Simulation summary

With GLLB-SC, we obtain for Sb2SiZn (space group #122) (ε_biax = +1% in the (100) plane, all other strains zero) a calculated energy gap of 0.85 eV.

With r²SCAN, we obtain for Al3As2B3P4 (space group #156) a polycrystalline transverse sound velocity of 4.718 km/s and a Debye temperature from elastic wave velocities of 608.3 K.

Calculations on CaGa6Li3Ru2 (space group #160) with PBEsol yield a longitudinal sound velocity v_l (polycrystalline) of 5.160 km/s, a polycrystalline transverse sound velocity of 2.952 km/s and a Debye temperature from elastic wave velocities of 383.1 K.

With r²SCAN, we obtain for K2Se2Zn (space group #72) a cell volume per atom of 29.4 Å3/atom.

With PET-OMAD-S (machine-learned potential), we obtain for C2HfTa2 (space group #12) a cell volume per atom of 13.4 Å3/atom.

In the lab, In0.5Ga0.5N (alloy, wurtzite, P63mc) shows a band gap of 1.75 eV (film, 295 K, optical absorption). With mBJ, we obtain for ordered In0.5Ga0.5N (space group #115) (-2% biaxial strain parallel to (100)) a calculated energy gap of 1.40 eV.

With PBEsol, we obtain for hexagonal Na3Sb (at 4 GPa) a lowest q = 0 optical phonon frequency ν_opt (minus sign if imaginary) of 51.67 cm-1.

Calculations on O2S (space group #19) (+1.5% shear deformation between [001] and [010]) with r2SCAN+D3(BJ) yield a lowest q = 0 optical phonon frequency ν_opt (minus sign if imaginary) of 54.28 cm-1.

Calculations on ordered Zn0.25Cd0.75Te (space group #25) with PBEsol (remark: doubtful) yield a static ε_r of 11.9.

Calculations on AsB2K6P3 (space group #1) with r²SCAN (remark: without LO-TO splitting) yield a highest-frequency Γ mode without LO–TO splitting of 1127 cm-1.

With MACE-MPA-0+D3(BJ) (machine-learned potential), we obtain for CsLi2Mg2O4Rb (space group #8) a ΔH_f of -2.12 eV/atom.

With HISS, we obtain for Se5SiSr2 (space group #8) a calculated E_g^dir of 2.190 eV and a m_h* (harmonic average over directions) of 0.657 m_e.

Experimentally, unstrained Ga2S3 (Cc) has a band gap of 3.2 eV. Calculations on hexagonal Ga2S3 (space group #169) (+2% biaxial strain parallel to (0001)) with GW (G0W0@PBEsol) yield a calculated E_g^dir of 3.046 eV.

Calculations on TiTaC (space group I41md) with SevenNet-l3i5 (machine-learned potential) yield a C44 of 73.24 GPa, a Poisson's ratio (Voigt–Reuss–Hill average) of 0.332, a longitudinal sound velocity v_l (polycrystalline) of 5.059 km/s, a polycrystalline transverse sound velocity of 2.537 km/s and a Debye temperature from elastic wave velocities of 354.2 K.

With PBEsol, we obtain for ordered In0.5Al0.5P (space group #115) a lowest q = 0 optical phonon frequency ν_opt (minus sign if imaginary) of 96.49 cm-1, an orientation-averaged phonon thermal conductivity at room temperature of 34.27 W m⁻¹ K⁻¹, a κ_lat ⊥ c at room temperature of 37.40 W m⁻¹ K⁻¹, a κ_ph ∥ c at room temperature of 28.00 W m⁻¹ K⁻¹ and an average κ_L at room temperature (isotopically pure) of 34.35 W m⁻¹ K⁻¹.

With HSE06, we obtain for AgBaLaS3 (space group #63) a calculated E_g^dir of 2.961 eV.